First-principles data

## RbLaO<sub>2</sub> in #194, lattice parameters set to KLaO<sub>2</sub> values
DFT-HSE06 results
computed band gap: 4.95 eV

## Ga<sub>3</sub>Al<sub>3</sub>P<sub>2</sub>Sb<sub>4</sub> in #156, +0.75% uniaxial strain parallel to [11-20]
DFT-HSE06 results
computed band gap: 0.18 eV

## Ca<sub>3</sub>InO in #221
HSE12s+SOC results
computed band gap: 0.00 eV

## Ba<sub>2</sub>IrO<sub>4</sub> in #139, -1% uniaxial strain parallel to [110]
TM results
computed band gap: 0.00 eV
expt.: Ba2IrO4 (I4/mmm): band gap = 0.11 eV (film, 295 K, optical absorption edge)

## Zr<sub>2</sub>N<sub>2</sub>Se in #194, -1% (0001) biaxial strain
DFT-HSE06 results
computed band gap: 1.13 eV

## AgAuSe in #11
DFT-HSE06 results
computed band gap: 1.56 eV

## CaNiCu<sub>2</sub> in #160
LAK results
computed band gap: 0.00 eV

## Ba2Rh2Zn in R-3m, -2.4% biaxial strain in the (0001) plane
HISS results
computed band gap: 0.00 eV